How well do first-principles methods describe CuHgSeCl (Pbam)?

### Volume
| source | value | notes |
|---|---|---|
| expt. | 23.54 Å³/atom | diffraction |
| r2SCAN+D4 | 23.43 Å³/atom | calculated |
| GGA-PBE | 25.53 Å³/atom | calculated |
| r2SCAN+rVV10 | 23.35 Å³/atom | calculated |
| r²SCAN | 24.03 Å³/atom | calculated |